{"formula": "YSiS3", "sg": "R-3", "xc": "r2SCAN", "ΔHf [eV/atom]": -1.49}
{"formula": "rhombohedral In4Te3 (tetraindium tritelluride)", "sg": "R-3m, rhombohedral", "xc": "vdW-DF-cx", "ΔHf [eV/atom]": -0.25, "experimental value": "In4Te3 (Pnnm): formation enthalpy -235.5 kJ/mol (powder, 298.15 K, bomb calorimetry of the reaction with Te to InTe)"}